DFT results

scandium bismuth iron oxide ScBiFe2O6 in R3
functional: MACE-MPA-0 (machine-learned potential)
frequency of the lowest Γ-point optical mode (negative values denote imaginary frequencies): 110.9 1/cm

NaAg2PS4 in I-42m
functional: SevenNet-l3i5 (machine-learned potential)
frequency of the lowest Γ-point optical mode (negative values denote imaginary frequencies): 27.70 1/cm

PbSnSbCl in R3m, +1% biaxial strain in the (0001) plane
functional: GGA-PBEsol
frequency of the lowest Γ-point optical mode (negative values denote imaginary frequencies): 55.78 1/cm

tetragonal TiSrO3, uniaxial [001] strain of +1%
functional: r²SCAN
frequency of the lowest Γ-point optical mode (negative values denote imaginary frequencies): -147.8 1/cm

marcasite-type RuSb2, biaxially strained by +1.5% in the (100) plane, cell otherwise fixed
functional: GGA-PBEsol
frequency of the lowest Γ-point optical mode (negative values denote imaginary frequencies): 87.79 1/cm

Sn2CSi5 in Cmm2
functional: MACE-MPA-0 (machine-learned potential)
frequency of the lowest Γ-point optical mode (negative values denote imaginary frequencies): 67.50 1/cm

Al2PSb in P3m1, uniaxial [11-20] strain of -3%
functional: GGA-PBEsol
frequency of the lowest Γ-point optical mode (negative values denote imaginary frequencies): 54.72 1/cm

Hf2Si2Ge3C in Fmm2
functional: PET-OMat-S (machine-learned potential)
frequency of the lowest Γ-point optical mode (negative values denote imaginary frequencies): 54.68 1/cm

SbNbS4 in P-6m2, (0001) plane strained biaxially by -1%
functional: PBE+D3(BJ)
frequency of the lowest Γ-point optical mode (negative values denote imaginary frequencies): 22.54 1/cm

MoSeTe in P-6m2
functional: PBE+D3(BJ)
frequency of the lowest Γ-point optical mode (negative values denote imaginary frequencies): 30.89 1/cm

AgAsF4 in Cmmm
functional: PET-MAD-S 1.6 (machine-learned potential)
frequency of the lowest Γ-point optical mode (negative values denote imaginary frequencies): -317.5 1/cm

GaAl2N3 in P3m1, +3% shear strain between [11-20] and [1-100]
functional: GGA-PBEsol
frequency of the lowest Γ-point optical mode (negative values denote imaginary frequencies): 143.5 1/cm
average high-frequency dielectric constant: 4.992
direction-averaged n(0): 2.234
expt.: GaAl2N3 (alloy, P63mc): refractive index = 2.174 (film, in the basal plane, prism coupling at 632.8 nm)